Simulation summary

PBEsol gives Si2CSn (I-42d) a volume of 16.7 Å³/atom. r²SCAN gives InGa₃As₄ (P3m1, #156) an energy of formation of -0.40 eV/atom. r²SCAN gives Zn substituting for Al (Zn_Al) in In₂AlAsSb₂ (P3m1, #156) (1 in 4) a substitution energy of 0.38 eV. PBEsol predicts that W₆C₅ (C2/m, #12) has a lattice constant a of 5.264 Å, a lattice constant b of 9.119 Å, a lattice constant c of 5.242 Å, a density of 16.28 g/cm³, a mean distance to the nearest neighbour of 2.140 Å and a β of the conventional cell of 109.4 °. PBEsol gives MoP (P-6m2, #187) a density of states within about 0.2 eV of the Fermi level of 0.384 states/eV per atom and a mean Fermi velocity of 6.309 10⁵ m/s. CHGNet 0.3.0 (machine-learned potential) gives Heusler MnRh₂Ge a volume of 14.1 Å³/atom. PBE gives Pb substituting for In (Pb_In) in InAlN₂ (I-42d, #122) (1 in 8) a substitution energy of 2.12 eV. PBEsol gives Cs₂TiF₆ (P-3m1, #164) a volume of 18.2 Å³/atom. In experiments on it, the volume is 18.59 Å³/atom (295 K, diffraction). HSE06@PBE predicts that a (1 0 0)-oriented matlockite-type BaFCl surface (P4/nmm, #129) (6.6 Å film) has a theoretical band gap of 5.95 eV. HSE06@PBE predicts that a (10-10)-oriented wurtzite CdTe surface (P6₃mc, #186) (12.1 Å film) has an ionization energy of 5.73 eV. In experiments on CdTe (F-43m), the ionisation energy is 5.7 eV. PW91 predicts that a (100)-oriented film of InGaAlAs₃ (about 8 Å thick ({100} on the underlying tetragonal axes), with Sb for the outermost As) has an electron affinity of 4.00 eV. HSE06@PBE predicts that a (0 1 0)-oriented Mg₂ZnO₃ surface (C2/m, #12) (13.6 Å film) has an ionization energy of 6.53 eV. PBE+U predicts that K₂NaCoF₆ (F-43m, #216) has a net moment of 0.40 μB/atom. SevenNet-0 (machine-learned potential) gives Sb₂Sn₂O₇ (Fd-3m, #227) a volume of 13.6 Å³/atom. PBEsol predicts that KNa₃In₂Al₂ (P-4m2, #115) has a density of states within about 0.4 eV of the Fermi level of 0.223 states/eV per atom and an energy of mixing from Na2InAl and K2InAl in the F-43m structure of 18.39 meV/atom. PBEsol gives FeCoNi2 (Pmmm) a lattice constant a of 2.438 Å, a lattice constant b of 3.551 Å, a lattice constant c of 4.890 Å, a density of 9.107 g/cm³, a mean distance to the nearest neighbour of 2.422 Å and a shortest distance between two atoms of 2.406 Å. PBE+D3(BJ) predicts that the (10-10) surface of InBi (P63/mmc) (14.4 Å film) has a work function of 4.04 eV. PBE predicts that Te substituting for Sb (Te_Sb) in OsSb₂ (Pnnm, #58) (1 in 16) has a theoretical widest gap near the Fermi level of 0.295 eV and a theoretical gap between filled and empty levels of 0.000 eV. As measured, undoped OsSb2 (Pnnm) has an optical gap of 0.21 eV (at 298 K, by diffuse reflectance). PBE gives In substituting for Sn in SnGe2Te3 (Cm) (1 in 4) a theoretical gap between filled and empty levels of 0.000 eV. PET-MAD-S 1.6 (machine-learned potential) predicts that a (1 0 1)-oriented Zn₂GeS₄ surface (I-42m, #121) (14.0 Å film) has a surface energy of 0.37 J/m2. PBEsol gives a (0 0 1)-oriented TiSi2-type TiGe₂ surface (6.6 Å film) a density of states within about 0.2 eV of the Fermi level of 1.038 states/eV per atom. rev-vdW-DF2 predicts that a nanosheet of CoNiBr₄ (P2/m, #10) (1 layer) has a net moment of 0.83 μB/atom. r²SCAN gives As substituting for S (As_S) (next to 2 Mo and 1 Re) in MoReS₂Te₂ (Imm2, #44) (1 in 8) a density of states within about 0.4 eV of the Fermi level of 0.443 states/eV per atom. LDA (VWN) predicts that a (1 0 0)-oriented Co₃Ag surface (Pmmn, #59) (8.2 Å film) has a net moment of 1.29 μB/atom. PBEsol predicts that Ga substituting for Sn (Ga_Sn) in SnMgO₂ (P2₁/m, #11) (1 in 8) has a net spin moment of the cell of 1 μB and a largest spin moment on one atom of 0.081 μB. PBEsol predicts that a (1 1 0)-oriented TiRuNiAl surface (P4mm, #99) (8.6 Å film) has a density of states within about 0.2 eV of the Fermi level of 0.484 states/eV per atom. RPBE gives Zr₂CN (C2/m, #12) (remark: doubtful: it includes the strain energy of another functional's geometry) an energy of formation of -1.41 eV/atom. PBE predicts that Zr2As3PS12 (Pm) (remark: doubtful) has a mean electronic relative permittivity of 7.031 and a long-wavelength refractive index (mean over directions) of 2.652. PBE gives Ta₉Co₂S₆ (P-62m, #189) a density of states within about 0.4 eV of the Fermi level of 0.515 states/eV per atom. PBE gives Ga substituting for As (Ga_As) in Cu₄SbAs (P4mm, #99) (1 in 4) a density of states within about 0.4 eV of the Fermi level of 0.329 states/eV per atom. optB88-vdW predicts that WSSe (P-3m1) has a theoretical band gap of 0.72 eV. As measured, WSSe (P3m1) has an optical gap of 1.84 eV (film, 1 layer, photoluminescence band centre). PBE predicts that the neutral O vacancy (V_O) (site 4 of 4) in TaNbO₅ (P2₁/m, #11) (28-atom cell) has a theoretical widest gap near the Fermi level of 1.774 eV and a theoretical gap between filled and empty levels of 0.000 eV.